[r2SCAN] orthorhombic Co2GaGeMn2 (space group Pmc21) (remark: the magnetic order is undecided): largest atomic magnetic moment = 3.48 Bohr magnetons, magnetic polarization J = 1.37 T, abs((N_↑ − N_↓)/(N_↑ + N_↓)) at E_F = 10 %, E(lowest non-FM order) − E(FM) = 1 meV per magnetic atom
[r2SCAN] monoclinic Co4Ga11Mn9 (space group C2/m) (remark: the magnetic order is undecided): largest atomic magnetic moment = 3.83 Bohr magnetons, magnetic polarization J = 0.00 T, abs((N_↑ − N_↓)/(N_↑ + N_↓)) at E_F = 0.00 %, E(lowest non-FM order) − E(FM) = -33 meV per magnetic atom
[r2SCAN+U] triclinic Fe4O32P7SbZn8 (space group P1) (remark: the magnetic order is undecided): largest atomic magnetic moment = 3.52 Bohr magnetons, magnetic polarization J = 0.29 T, E(lowest non-FM order) − E(FM) = 0.0 meV per magnetic atom
[r2SCAN] hexagonal Br2Ca6Co6I (space group P-6m2) (remark: the magnetic order is undecided): largest atomic magnetic moment = 1.63 Bohr magnetons, magnetic polarization J = 0.23 T, abs((N_↑ − N_↓)/(N_↑ + N_↓)) at E_F = 1 %, E(lowest non-FM order) − E(FM) = 0.0 meV per magnetic atom
[r2SCAN] monoclinic Al3Cr4LuMg4S16 (space group P2/m): largest atomic magnetic moment = 2.78 Bohr magnetons, magnetic polarization J = 0.00 T, E(lowest non-FM order) − E(FM) = -7 meV per magnetic atom
[r2SCAN+rVV10] triclinic Cd8Hg7RuS8Se8 (space group P1): largest atomic magnetic moment = 1.29 Bohr magnetons, magnetic polarization J = 0.00 T
[r2SCAN] tetragonal Cu3Ge2Mn2Se8Zn (space group P-4): largest atomic magnetic moment = 4.17 Bohr magnetons, magnetic polarization J = 0.29 T, abs((N_↑ − N_↓)/(N_↑ + N_↓)) at E_F = 85 %, E(lowest non-FM order) − E(FM) = 16 meV per magnetic atom
[r2SCAN] spinel LiO4V2: largest atomic magnetic moment = 1.17 Bohr magnetons, magnetic polarization J = 0.51 T, abs((N_↑ − N_↓)/(N_↑ + N_↓)) at E_F = 99 %, E(lowest non-FM order) − E(FM) = 8 meV per magnetic atom
[HSE06] orthorhombic O32RuTi7V16 (space group I222) (remark: the magnetic order is undecided): largest atomic magnetic moment = 2.69 Bohr magnetons, magnetic polarization J = 0.08 T, E(lowest non-FM order) − E(FM) = -175 meV per magnetic atom
[r2SCAN] monoclinic CuGeSc2 (space group P21/m): largest atomic magnetic moment = 0.21 Bohr magnetons, magnetic polarization J = 0.13 T, abs((N_↑ − N_↓)/(N_↑ + N_↓)) at E_F = 40 %, E(lowest non-FM order) − E(FM) = 11 meV per magnetic atom
[r2SCAN] Ruddlesden-Popper dicalcium manganate (space group I41/acd): largest atomic magnetic moment = 2.38 Bohr magnetons, magnetic polarization J = 0.00 T, E(lowest non-FM order) − E(FM) = -48.2 meV per magnetic atom [observed: ordered moment = 2.6 μB (for Mn, 1.5 K, neutron powder diffraction)]
[r2SCAN] tetragonal B2Ir5Sc2V (space group P4/mbm): largest atomic magnetic moment = 1.17 Bohr magnetons, magnetic polarization J = 0.00 T, abs((N_↑ − N_↓)/(N_↑ + N_↓)) at E_F = 0.00 %, E(lowest non-FM order) − E(FM) = -9 meV per magnetic atom